DFT results

r2SCAN run on Cu2CdSnTe4 (space group #121), point defect Ir_Cd, 1/4 substitution finished: lattice constant a = 6.234 Å, lattice constant c = 12.23 Å, mean distance from the doped site to its 4 nearest neighbours = 2.549 Å, change in volume per atom = -1.829 %
HSE06 run on Ba2CaSnTe4 (space group P2/m) finished: lattice constant a = 8.225 Å, lattice constant b = 4.740 Å, lattice constant c = 8.240 Å, density = 5.171 g/cm³, mean distance to the nearest neighbour = 3.305 Å, mean distance from Sn to its 6 nearest neighbours = 3.255 Å
r2SCAN run on Ir8Cu (space group #139) finished: lattice constant a = 8.117 Å, lattice constant c = 3.831 Å, density = 21.07 g/cm³, mean distance to the nearest neighbour = 2.675 Å, shortest distance between two atoms = 2.661 Å
r2SCAN run on MgPdNiO4 (space group #74) finished: lattice constant a = 5.887 Å, lattice constant b = 6.024 Å, lattice constant c = 8.559 Å
HSE06+D3 run on La2PbI2 (space group #12) finished: lattice constant a = 8.032 Å, lattice constant b = 4.653 Å, lattice constant c = 11.29 Å, density = 5.982 g/cm³, mean distance to the nearest neighbour = 3.261 Å, mean distance from Pb to its 6 nearest neighbours = 3.230 Å
r2SCAN run on La2NiRuO6 (space group P21/c) finished: lattice constant a = 5.539 Å, lattice constant b = 5.614 Å, lattice constant c = 9.611 Å, density = 7.194 g/cm³, mean distance to the nearest neighbour = 2.080 Å, β of the conventional cell = 124.5 ° [lab value: a = 5.564, b = 5.596 Å (powder XRD, on the paper's own axes)]
r²SCAN+D3(BJ) run on WMo4Se10 (space group #8), point defect S_Se (site 2 of 10), 1/20 substitution finished: lattice constant a = 13.12 Å, lattice constant b = 3.297 Å, lattice constant c = 14.82 Å, mean distance from the doped site to its 3 nearest neighbours = 2.403 Å, change in volume per atom = -0.558 %
HSE06 run on Hg4Zn12Se11STe4 (space group #8) finished: lattice constant a = 14.53 Å, lattice constant b = 8.359 Å, lattice constant c = 13.85 Å